DD-r²SCANH run on HgCl2 (P3m1, no. 156) finished: calculated direct band gap = 4.331 eV; vs expt.: HgCl2 (Pnma): band gap 4.4 eV
HSE run on K2CdBr2Cl2 (C2/m, no. 12), -1.5% isotropic strain within the (001) plane finished: a = 14.47 Å, cell length b = 4.122 Å, unit-cell edge length c = 8.350 Å, ρ = 3.235 g/cm3, mean nearest-neighbour (NN) spacing = 2.837 Å, minimum first-shell coordination distance d_min of Br = 2.855 Å
r²SCAN run on BeAg2PbSe4 (I-4, no. 82) (remark: doubtful: the gap is so narrow that the bands may be crossed or inverted) finished: calculated band gap = 0.13 eV
PET-OMat-S (machine-learned potential) run on ordered AlP0.4As0.6 (I-4m2, no. 119) finished: ΔHf = -0.53 eV per atom
Stillinger-Weber (force field) run on ordered Cd0.75Zn0.25S (Pmm2, no. 25) finished: volume = 23.5 Å³/atom
MS-B86bl run on LaIrNi (Imma) (remark: doubtful: it includes the strain energy of another functional's geometry) finished: ΔHf = -0.52 eV per atom
GGA-PBEsol run on wurtzite BeO (P63mc), -2.25% uniaxial strain along [0001] finished: frequency of the lowest Γ-point optical mode (negative values denote imaginary frequencies) = 330.0 cm-1, directionally averaged lattice thermal conductivity κL at room temperature = 384.2 W/m·K, lattice contribution to the thermal conductivity normal to the c axis at room temperature = 376.7 W/m·K, lattice thermal conductivity κL along c at room temperature = 399.3 W/m·K, isotopically pure lattice thermal conductivity κ_pure at room temperature, averaged over x, y and z = 391.7 W/m·K; vs expt.: unstrained BeO (P63mc): thermal conductivity 2.5 W/(cm K), or 250 W/(m K) (approximate); unstrained BeO (bromellite, P63mc): thermal conductivity 370 W/(m K) (in the basal plane); unstrained BeO (wurtzite, P63mc): thermal conductivity 260 W/(m K)
r²SCAN run on BaMnRhP2 (I-4m2, no. 119) finished: ΔHf = -0.94 eV per atom
rMS-RPBEl run on Sc2TiPd3 (Cmmm, no. 65) finished: electronic density of states near the Fermi level (within about 0.2 eV) = 0.694 states/eV per atom
r²SCAN run on cadmoselite (CdSe), +0.5% isotropic strain within the (10-10) plane finished: unit-cell edge length c = 7.113 Å, ρ = 5.481 g/cm3, mean nearest-neighbour (NN) spacing = 2.657 Å, minimum first-shell coordination distance d_min of Cd = 2.657 Å, longest Cd bond length in the first coordination shell = 2.666 Å, perpendicular strain ε⊥ along the (10-10) normal = -0.563 %; vs expt.: unstrained CdSe (P63mc): density 5.653 g/cm³; unstrained CdSe (wurtzite, P63mc): a = 4.298, c = 7.016 Å
r²SCAN-L run on Cs5HBr4 (C2/m, no. 12) finished: ΔHf = -1.67 eV per atom
DFT-LDA run on Ga3AlBSb5 (Imm2, no. 44) finished: volume = 25.6 Å³/atom
LAK run on Co3CuAl4 (P4/mmm, no. 123) finished: electronic density of states near the Fermi level (within about 0.2 eV) = 0.347 states/eV per atom
r²SCAN+D3(BJ) run on Hf2TiTe6 (P-3m1, no. 164), +2% isotropic strain within the (0001) plane finished: perpendicular strain ε⊥ along the (0001) normal = -1.338 %
r²SCAN run on Ba2Sr2As2O (I4/mmm, no. 139) finished: calculated direct band gap = 0.940 eV
GGA-PBEsol run on Cs2RbKCl4 (P2/m, no. 10) finished: bulk modulus = 16 GPa
rVV10 run on NbWMoMn (Imm2, no. 44) finished: electronic density of states near the Fermi level (within about 0.4 eV) = 0.571 states/eV per atom
GGA-PBEsol run on InAlPAs (P3m1, no. 156), uniaxial strain ∥ [1-100]: -4.5% finished: calculated direct band gap = 0.981 eV
GGA-PBEsol run on Ba2Bi2O2Te3 (C2/m), on the lattice of Ba2Bi2O2Se3 (remark: without LO-TO splitting) finished: highest optical phonon frequency at Γ = 487 cm-1
HSE run on CsNaMgO2 (C2/c, no. 15) finished: calculated band gap = 4.68 eV
GGA-PBEsol run on InGa4AlSb6 (P3m1, no. 156) (remark: without LO-TO splitting) finished: highest optical phonon frequency at Γ = 315 cm-1
r²SCAN run on C (Fd-3m, no. 227), uniaxial strain ∥ [111]: +2.4% finished: volume = 5.8 Å³/atom; vs expt.: unstrained C (Fd-3m): volume 5.67 Å³/atom (323 K, diffraction)
N12 run on TaIrNiAl (R3m, no. 160) finished: ΔHf = -0.61 eV per atom
SCAN+rVV10 run on CaAg2Se2 (P-3m1, no. 164) finished: ΔHf = -0.94 eV per atom
DD-RSH-CAM run on Rb2Cd2OSe2 (C2/m) finished: calculated band gap = 3.26 eV
r²SCAN run on Ba2SrMgZn2Se6 (C2/m, no. 12) finished: hole conductivity effective mass (directional harmonic mean) = 0.618 m0
HSE run on B5P3AsSb (R3m, no. 160) finished: calculated direct band gap = 2.313 eV
HSE run on Cu2HgTiS4 (I-42m, no. 121) finished: calculated direct band gap = 1.468 eV
PET-OMat-S (machine-learned potential) run on P2Te5 (Fdd2) finished: ΔHf = 0.14 eV per atom
GGA-PBEsol run on MoFe3Si2 (P4/mmm, no. 123), uniaxial strain ∥ [001]: -0.8% finished: frequency of the lowest Γ-point optical mode (negative values denote imaginary frequencies) = 145.0 cm-1
rSCAN run on YWN3 (R3c), at 10 GPa finished: calculated direct band gap = 1.670 eV
AM05 run on Zn3HgSSeTe2 (Cm) finished: volume = 26.0 Å³/atom